First-principles data

| Crystal | Symmetry | Method | Electronic permittivity | observed |
|---|---|---|---|---|
| germanium(II) sulfide | P213, No. 198 | r2SCAN | 9.43 | GeS (Pnma): electronic permittivity 14.8 (along c) |